Formula, Symmetry, Case, Theory, Remark, ω_max(Γ) [1/cm], measured
EuGe2-type BaSi2, -, "+2.4% uniaxial deformation along [0001], cell otherwise fixed", r2SCAN, without LO-TO splitting, 396, "BaSi2 (orthorhombic, Pnma): highest zone-centre phonon = 486 cm⁻¹ (film, Raman microscopy)"
TiZrMoSi6, P2, -, PBEsol, without LO-TO splitting, 407, -